Calculated properties

PBE0, Reuss's bound, as under hydrostatic pressure run on orthorhombic aluminum tungstate finished: bulk modulus = 65 GPa
vdW-DF-cx run on AlB2-type CrB2 (P6/mmm) finished: bulk modulus = 265 GPa [experiment: bulk modulus = 228 GPa]
vdW-DF2 run on Cs3As (P63cm) finished: volume = 53.4 Å³/atom [experiment: volume = 46.77 Å³/atom (293 K, diffraction)]
r2SCANh run on wurtzite beryllium oxide (P6_3mc) finished: highest phonon at Γ with LO-TO splitting = 1126 cm⁻¹ [experiment: zone-centre LO phonon = 1085 cm⁻¹ (wurtzite, single crystal, A1)]
HSE06 with spin-orbit coupling run on strontium lithium nitridoaluminate (P-1), geometry optimized with r2SCAN finished: calculated least direct gap = 4.39 eV
rev-vdW-DF2 run on Ti2AlC MAX phase (P63/mmc) finished: formation energy = -0.75 eV/atom
revPBE run on EuBiW2O9 (Pnma) finished: volume = 15.1 Å³/atom [experiment: volume = 13.99 Å³/atom (293 K, diffraction)]
r2SCANh run on LuFe2O4 (R-3m) finished: calculated band gap = 1.16 eV [experiment: optical gap = 0.5 eV (roughly, the onset of charge transfer from Fe²⁺ to Fe³⁺, at an unstated temperature, from optical transmittance, on a single crystal)]
RPA run on gamma-CuTi-type TiAg, geometry optimized with r2SCAN finished: cohesive energy = 3.72 eV per atom
HSE06 hybrid DFT run on orthorhombic lanthanum gallate (Pnma) finished: electronic permittivity = 4.35
rVV10 run on zinc-blende ZnS (F-43m) finished: bulk modulus = 70 GPa [experiment: bulk modulus = 77.6 GPa (zincblende)]
r2SCAN meta-GGA run on LaNiO2 (P4/mmm) finished: isotropic shear modulus = 72.9 GPa, isotropic Poisson's ratio = 0.301, elastic constant C11 = 323 GPa, elastic constant C12 = 141 GPa, elastic constant C13 = 68.0 GPa, elastic constant C44 = 46.3 GPa